With r2SCAN, we obtain for TiVB2C (R-3m, no. 166) a volume of 9 Å³ per atom.
Calculations on RbKCuP (Pnma) with r2SCAN+rVV10 yield a shear modulus of 9 GPa and a Young's modulus of 24 GPa.
Calculations on AcTcGe3 (Pm-3n, no. 223) with r2SCAN (remark: the magnetic order is undecided) yield a largest atomic moment of 0.07 μB, a magnetisation of 0.01 T, a size of the spin polarisation at Fermi level of 1 % and a lead of parallel spins over the best other order of 0.0 meV per magnetic atom.
Calculations on MnHf2N4 (P63/mmc, no. 194) with r2SCAN yield a volume of 11 Å³ per atom.
With r2SCAN, we obtain for Ca3(PO4)2 (R-3m) a volume of 11 Å³ per atom. Measurements on it find a volume of 11.42 Å³/atom (diffraction).
Calculations on rutile germania (face: (0 0 1)) with r2SCAN, with faces that a learned potential relaxed and DFT didn't yield a formation energy of a 5 nm particle, from slabs that a learned potential relaxed and DFT didn't of -1.697 eV per atom.
With r2SCAN+rVV10, we obtain for RbCuSe (Pnma) a bulk modulus of 19 GPa.
With r2SCAN+rVV10, we obtain for Cs2CaCdCl6 (Fm-3m, no. 225) a bulk modulus of 34 GPa.